Computed values

ordered Hf0.5Zr0.5Ir3 (No. 123), Ti_Zr, substitution level 1/4 by HISS -> electronic DOS in a window of about ±0.4 eV centered on the Fermi energy 0.441 states/eV per atom
Ti5Al2CN2 (No. 166), Bi_Ti (next to 6 N), substitution level 1/20 by hybrid DFT (HSE06) -> electronic DOS in a window of about ±0.4 eV centered on the Fermi energy 0.344 states/eV per atom
fcc copper, Cr_Cu, substitution level 1/27 by hybrid DFT (HSE06) -> electronic DOS in a window of about ±0.4 eV centered on the Fermi energy 0.235 states/eV per atom, net magnetic moment of the simulation cell (spin only) 4.028 μ_B, maximum spin magnetic moment on a single atom 3.782 μ_B
Ta4GaB (No. 124) by DFT-LDA -> electronic DOS in a window of about ±0.4 eV centered on the Fermi energy 0.491 states/eV per atom
SrNiSn2Ge (No. 107) by DFT (PBEsol) -> electronic DOS in a window of about ±0.4 eV centered on the Fermi energy 0.322 states/eV per atom
Fe2CoGe (F-43m), Ni substituting for Co, 1 in 8 by vdW-DF2 -> electronic DOS in a window of about ±0.4 eV centered on the Fermi energy 0.687 states/eV per atom, spin polarization near the Fermi level -14.55 %, net magnetic moment of the simulation cell (spin only) 40.42 μ_B, maximum spin magnetic moment on a single atom 2.586 μ_B
B2 iron monoaluminide by hybrid DFT (HSE06) -> electronic DOS in a window of about ±0.4 eV centered on the Fermi energy 0.765 states/eV per atom, spin polarization near the Fermi level -82.99 %, maximum spin magnetic moment on a single atom 0.987 μ_B; vs measured: ordered moment 0 μB (for Fe)
Ag3ZnAl6 (P-3m1) by r2SCAN+rVV10 -> electronic DOS in a window of about ±0.4 eV centered on the Fermi energy 0.301 states/eV per atom